Simulation summary

Compound	Space group	Case	Method	Calculated band gap [eV]	measured
cotunnite-type SrH2	Pnma	-	HSE06+D3	4.11	-
InAlP2	I-42d	at the r²SCAN equilibrium geometry	r2SCAN's gap plus its shift to 300 K, by r2SCAN's harmonic phonons, and in part a learned potential's expansion of a structure that it relaxed and DFT didn't	1.86	Al0.5In0.5P (alloy, F-43m): smallest direct gap 2.69 eV (film, 5 K)